DFT results

With PBEsol, we obtain for a neutral missing tantalum atom (v_Ta) in TaSrNO2 (P4mm, No. 99) (30-atom cell) a mean outward relaxation of the nearest neighbours around the defect of 0.028 Å and a largest host-atom relaxation distance of 0.405 Å.

Calculations on an atomically thin sheet of ordered In0.75Ga0.25Se (Pm, No. 6) (2 layers) with PBEsol+D3 (remark: doubtful) yield an electron affinity χ of 4.7 eV.

With PBEsol, we obtain for the (10-10) surface of Sc3IrGa5 (P-62m) (22.8 Å film) a density of electronic states g(E) within roughly 0.2 eV on either side of the Fermi level of 0.520 states/eV per atom.

With r2SCAN, we obtain for the (100) AuZr2Ge2 surface (P4/mbm, No. 127) (3.4 Å film) a density of electronic states g(E) within roughly 0.2 eV on either side of the Fermi level of 0.780 states/eV per atom.

Calculations on the (101) surface of Zr5Ga3 (I4/mcm) (7.2 Å film) with HSE06 (remark: doubtful: it includes the strain energy of another functional's geometry) yield a surface formation energy of 1.8 J/m^2.

Calculations on a chromium atom occupying a vanadium lattice site (Cr_V) in V2MgP2O10 (C2/m, No. 12) (1 in 6) with HSEsol yield a computed E_LUMO − E_HOMO of 2.432 eV, a total magnetization of the cell of 7 Bohr magnetons and a largest on-site spin moment of 1.664 Bohr magnetons.

With rev-vdW-DF2, we obtain for the (010) surface of LaRuSi2 (P21/m) (4.1 Å film) (remark: doubtful: it includes the strain energy of another functional's geometry) a surface formation energy of 1.5 J/m^2.

Calculations on a (100) film of SrAu4ZnIn (about 7 Å thick, with Pt for the outermost Au) with HISS yield a density of electronic states g(E) within roughly 0.2 eV on either side of the Fermi level of 0.353 states/eV per atom.

Calculations on ZrNi (I4/mmm, No. 139) with SevenNet-l3i5 (machine-learned potential) yield a heat of formation of -0.4 eV atom⁻¹. Experimentally, ZrNi (Cmcm) has a formation enthalpy of -97.1 kJ/mol (powder, calorimetry).

With PBEsol, we obtain for the (010) ordered AgTe0.5S1.5 surface (Cc, No. 9) (5.7 Å film) a computed lowest direct band-gap energy E_dir of 1.563 eV.

Calculations on CdZnMg4O6 (C2, No. 5) with GAM yield an average electron effective mass of 0.27 m0.

Calculations on ordered Ca2Pb3As3O12Br0.5Cl0.5 (P-3, No. 147) with PBEsol yield a cell volume per atom of 15 Å^3/atom.